Calculated properties

With optPBE-vdW, we obtain for In5GaAs2Sb4 (Cm, no. 8) (under biaxial strain of +1% in the (010) plane) a volume per atom of 34 Å3/atom.
Calculations on Sm2Mn2In (P4/mbm) with PBE yield a volume per atom of 23 Å3/atom.
With SevenNet-0+D3(BJ) (machine-learned potential), we obtain for Na4SrTe2F2 (P4/mmm) (at 2 GPa) a volume per atom of 26 Å3/atom.
Calculations on C4H16Cl4FeN2 (P2_1/c, no. 14) with r²SCAN+rVV10 yield a volume per atom of 11 Å3/atom. Measurements on C4H16Cl4FeN2 (P21/c) find a volume of 11.92 Å³/atom (173 K, diffraction).